Relaxed structures from a DFT study of interstitial O in MoTe2 (P63/mmc)

They can include metastable forms and reference structures, such as a clean host or a free molecule. Learned potentials proposed many of the starting structures, and made any amorphous part.

A periodic cell (Mo18OTe36), relaxed in DD-RSH-CAM:
55
Lattice="10.6266 0 0 5.3133 9.2029 0 0 0 14.1809" pbc="T T T"
Te 1.854 1.072 1.692
Te 8.77 1.078 1.69
Te 10.635 4.1 1.741
Te 5.319 7.057 1.692
Te 8.865 7.164 1.738
Te 12.417 7.169 1.716
Te 5.315 1.009 1.756
Te 3.532 4.098 1.755
Te 7.098 4.099 1.753
Mo 3.546 2.046 3.529
Mo 7.062 2.054 3.529
Mo 10.632 2.057 3.525
Mo 5.311 5.083 3.53
Mo 8.873 5.126 3.526
Mo 12.389 5.146 3.527
Mo 7.1 8.178 3.523
Mo 10.65 8.152 3.527
Mo 14.153 8.171 3.524
O 15.933 9.198 3.52
Te 5.315 1.007 5.301
Te 3.531 4.099 5.302
Te 7.1 4.099 5.304
Te 10.635 4.098 5.311
Te 8.864 7.163 5.314
Te 12.419 7.169 5.336
Te 1.852 1.067 5.363
Te 8.776 1.078 5.363
Te 5.321 7.06 5.366
Te 3.546 2.046 8.845
Te 7.08 2.046 8.841
Te 10.626 2.046 8.845
Te 5.312 5.111 8.84
Te 8.854 5.111 8.845
Te 12.392 5.113 8.843
Te 7.083 8.181 8.845
Te 10.626 8.177 8.844
Te 14.17 8.181 8.847
Mo 1.775 1.027 10.62
Mo 5.319 1.023 10.62
Mo 8.857 1.029 10.619
Mo 3.546 4.097 10.617
Mo 7.084 4.092 10.618
Mo 10.629 4.093 10.622
Mo 5.318 7.158 10.62
Mo 8.858 7.16 10.619
Mo 12.4 7.16 10.62
Te 3.547 2.047 12.393
Te 7.081 2.046 12.396
Te 10.626 2.043 12.396
Te 5.311 5.108 12.397
Te 8.851 5.111 12.394
Te 12.396 5.112 12.394
Te 7.084 8.18 12.394
Te 10.625 8.175 12.396
Te 14.17 8.18 12.392

A periodic cell (Mo18OTe36, charge -2), relaxed in DD-RSH-CAM with forces of up to 0.11 eV/Å left:
55
Lattice="10.6266 0 0 5.3133 9.2029 0 0 0 14.1809" pbc="T T T"
Te 5.325 1.028 1.732
Te 1.854 1.071 1.733
Te 8.771 1.065 1.685
Te 3.543 4.103 1.738
Te 10.627 4.089 1.706
Te 5.309 7.064 1.693
Te 8.856 7.16 1.71
Te 7.121 4.112 1.788
Te 12.382 7.148 1.762
O 0.005 0.004 3.514
Mo 7.056 2.04 3.53
Mo 3.602 2.076 3.529
Mo 10.61 2.107 3.523
Mo 5.296 5.084 3.528
Mo 12.366 5.068 3.527
Mo 8.951 5.163 3.527
Mo 7.127 8.137 3.522
Mo 10.579 8.184 3.523
Mo 14.15 8.173 3.521
Te 5.326 1.017 5.322
Te 1.846 1.064 5.319
Te 3.548 4.1 5.319
Te 7.124 4.111 5.27
Te 10.628 4.086 5.343
Te 8.856 7.162 5.34
Te 12.384 7.152 5.285
Te 8.784 1.063 5.36
Te 5.305 7.072 5.366
Te 7.08 2.049 8.832
Te 10.622 2.044 8.844
Te 3.547 2.051 8.834
Te 5.313 5.112 8.831
Te 8.847 5.109 8.838
Te 12.397 5.113 8.848
Te 7.079 8.178 8.85
Te 10.624 8.183 8.846
Te 14.172 8.18 8.84
Mo 1.78 1.034 10.621
Mo 5.315 1.035 10.62
Mo 8.857 1.024 10.619
Mo 3.557 4.087 10.619
Mo 7.081 4.092 10.619
Mo 10.619 4.093 10.622
Mo 8.859 7.148 10.621
Mo 5.311 7.154 10.624
Mo 12.403 7.167 10.621
Te 3.55 2.048 12.406
Te 7.083 2.047 12.406
Te 10.623 2.041 12.399
Te 5.314 5.105 12.411
Te 8.848 5.103 12.403
Te 12.4 5.112 12.391
Te 7.082 8.178 12.393
Te 10.625 8.183 12.397
Te 14.171 8.182 12.403

A periodic cell (Mo18OTe36, charge +1, net moment 1 μB), relaxed in DD-RSH-CAM:
55
Lattice="10.6266 0 0 5.3133 9.2029 0 0 0 14.1809" pbc="T T T"
Te 1.843 1.067 1.716
Te 8.784 1.082 1.724
Te 3.531 4.099 1.748
Te 7.098 4.1 1.734
Te 10.634 4.11 1.738
Te 5.325 7.062 1.726
Te 8.871 7.157 1.734
Te 12.41 7.164 1.71
Te 5.315 1.01 1.751
Mo 3.557 2.054 3.528
Mo 7.046 2.07 3.526
Mo 10.634 2.083 3.53
Mo 5.315 5.056 3.53
Mo 8.863 5.12 3.528
Mo 12.393 5.147 3.53
Mo 7.122 8.167 3.527
Mo 10.651 8.153 3.527
Mo 14.128 8.157 3.529
O 15.926 9.193 3.528
Te 5.316 1.009 5.304
Te 1.843 1.067 5.341
Te 8.784 1.082 5.333
Te 3.531 4.097 5.31
Te 7.1 4.096 5.322
Te 10.634 4.11 5.32
Te 5.327 7.062 5.331
Te 8.872 7.156 5.321
Te 12.409 7.165 5.348
Te 3.538 2.046 8.844
Te 7.081 2.046 8.846
Te 10.623 2.044 8.843
Te 5.311 5.116 8.841
Te 8.853 5.115 8.846
Te 12.395 5.116 8.844
Te 7.079 8.182 8.843
Te 10.625 8.183 8.847
Te 14.172 8.184 8.843
Mo 1.775 1.026 10.617
Mo 5.316 1.025 10.619
Mo 8.858 1.028 10.616
Mo 3.545 4.093 10.617
Mo 7.088 4.094 10.618
Mo 10.631 4.09 10.617
Mo 5.317 7.16 10.619
Mo 8.856 7.165 10.619
Mo 12.406 7.165 10.617
Te 3.54 2.039 12.392
Te 7.087 2.04 12.394
Te 10.626 2.04 12.392
Te 5.312 5.109 12.39
Te 8.856 5.109 12.389
Te 12.399 5.11 12.389
Te 7.081 8.177 12.392
Te 10.627 8.175 12.392
Te 14.173 8.18 12.392

A periodic cell (Mo18OTe36, charge -1, net moment 1 μB), relaxed in DD-RSH-CAM with forces of up to 0.23 eV/Å left:
55
Lattice="10.6266 0 0 5.3133 9.2029 0 0 0 14.1809" pbc="T T T"
Te 1.849 1.137 1.618
Te 8.774 1.079 1.695
Te 3.506 4.101 1.72
Te 10.669 4.084 1.717
Te 5.352 7.04 1.744
Te 12.434 7.172 1.709
Te 5.291 0.996 1.779
Te 7.106 4.076 1.756
Te 8.837 7.149 1.804
O 10.591 0.051 3.528
Mo 7.056 2.043 3.528
Mo 3.491 2.065 3.528
Mo 10.65 2.07 3.529
Mo 5.259 4.979 3.528
Mo 8.94 5.017 3.528
Mo 12.392 5.155 3.528
Mo 10.685 8.129 3.528
Mo 14.147 8.169 3.527
Mo 7.082 8.381 3.527
Te 5.29 0.996 5.277
Te 3.507 4.101 5.335
Te 7.107 4.076 5.301
Te 10.67 4.084 5.34
Te 5.352 7.039 5.314
Te 8.837 7.149 5.252
Te 12.435 7.172 5.347
Te 1.85 1.136 5.438
Te 8.776 1.078 5.359
Te 3.549 2.047 8.848
Te 7.079 2.042 8.837
Te 10.623 2.044 8.845
Te 5.315 5.111 8.839
Te 8.853 5.11 8.843
Te 12.393 5.114 8.841
Te 7.083 8.179 8.84
Te 10.624 8.175 8.838
Te 14.171 8.178 8.845
Mo 1.774 1.025 10.618
Mo 5.323 1.018 10.619
Mo 8.855 1.027 10.618
Mo 3.548 4.101 10.617
Mo 7.084 4.087 10.617
Mo 10.63 4.093 10.62
Mo 5.321 7.157 10.619
Mo 8.858 7.162 10.617
Mo 12.398 7.16 10.618
Te 3.549 2.048 12.388
Te 7.081 2.043 12.399
Te 10.623 2.043 12.393
Te 5.315 5.107 12.397
Te 8.852 5.111 12.392
Te 12.397 5.113 12.394
Te 7.085 8.179 12.396
Te 10.624 8.174 12.399
Te 14.172 8.178 12.392
